DFT results

r²SCAN gives Sc6Zn7 (R-3m) a volume of 18 Å³ per atom.
r²SCAN gives InSc2AlO6 (Cm, no. 8) a volume of 12 Å³ per atom.
As measured, CaTiO3 (Pnma) has a volume of 11.18 Å³/atom (diffraction). HSE gives calcium titanate (R-3, no. 148) a volume of 12 Å³ per atom.
r²SCAN predicts that Cs3RbPd2H4 (Amm2, no. 38) has a volume of 26 Å³ per atom.
r²SCAN gives Ag2Te2Se (C2/m, no. 12) a volume of 26 Å³ per atom.
r²SCAN predicts that Mg2Ni3As (P63/mmc, no. 194) has a volume of 13 Å³ per atom.
GFN1-xTB (tight binding) predicts that In3GaN4 (I-42m, no. 121) has a volume of 16 Å³ per atom.
r²SCAN gives MoPt4 (I4/m, no. 87) a volume of 15 Å³ per atom.
PET-OMat-S (machine-learned potential) predicts that VMo (Pm-3m, no. 221) has a volume of 14 Å³ per atom.
r²SCAN+SOC predicts that Ta2WMo2 (Fmm2, no. 42) has a volume of 17 Å³ per atom.
GGA-PBEsol gives Zn2CuAl2Te6 (P1, no. 1) a volume of 29 Å³ per atom.
PET-OMat-S (machine-learned potential) predicts that Ti2MoSb (P4/mmm, no. 123) has a volume of 17 Å³ per atom.
SCAN+rVV10 predicts that RhIr3 (Fmmm, no. 69) has a volume of 14 Å³ per atom.
PET-MAD-S 1.6 (machine-learned potential) gives Pd8Au (I4/mmm) a volume of 15 Å³ per atom.
Measurements on ZrPtGe (Pnma) find a volume of 16.91 Å³/atom (295 K, diffraction). r²SCAN predicts that ZrPtGe (P63mc) has a volume of 18 Å³ per atom.
GGA-PBEsol gives Mg2Ni4C (I41/amd) a volume of 12 Å³ per atom.
r²SCAN+SOC predicts that ZrTiPdIn (P4mm, no. 99) has a volume of 19 Å³ per atom.
EAM (force field) gives Zr4CoNi (I422, no. 97) a volume of 18 Å³ per atom.
EAM (force field) predicts that TiNi2Al5 (I4/mmm, no. 139) (remark: doubtful: it relaxed to a cell whose proportions differ from the given one's by over 8%) has a volume of 16 Å³ per atom.
HSE predicts that Li2BaCaP2 (P-3m1, no. 164) has a volume of 22 Å³ per atom.
GGA-PBEsol predicts that Sc6Bi3TeS2 (C2/m, no. 12) has a volume of 23 Å³ per atom.
rMS-RPBEl gives Ti12Al3CdP2 (P-6, no. 174) a volume of 17 Å³ per atom.
PET-OMat-S (machine-learned potential) gives In3Se2S2 (P-1, no. 2) a volume of 25 Å³ per atom.
SevenNet-0 (machine-learned potential) gives VPd5 (Cmmm, no. 65) a volume of 15 Å³ per atom.